Computed values

With r2SCAN+U, we obtain for Ga2V3O8 (space group C2/c) a G of 71 GPa and a Young modulus of 186 GPa.
With DFT (r2SCAN), we obtain for ReTe2 (space group P-1) an EPC constant λ at an n-type doping level of 0.05 electrons/atom (r2SCAN) of 0.22, a r2SCAN logarithmically averaged phonon energy ħω_log with 0.05 added electrons per atom of 15.9 meV, a r2SCAN superconducting transition temperature from anisotropic theory with 0.05 added electrons per atom of 0.0 K and a T_c at 0.05 e/atom electron doping (r2SCAN) of 0.0 K.
Calculations on Ba4Nd4Zn3PtO15 (space group P63mc) with r2SCAN+rVV10 yield an atomic volume of 14.8 Å^3/atom. Experimentally, Ba4Nd4Zn3PtO15 (P63mc) has a volume of 15.08 Å³/atom (diffraction).
Calculations on Sb3OSe3 (space group P63/m) with r2SCAN, intrinsic part, bands filled at 300 K yield a r²SCAN intrinsic SHC for a spin current polarized along its flow direction of 353 ħ/e S/cm and a spin-Hall conductivity (SHC) at the r²SCAN level of 129 ħ/e S/cm.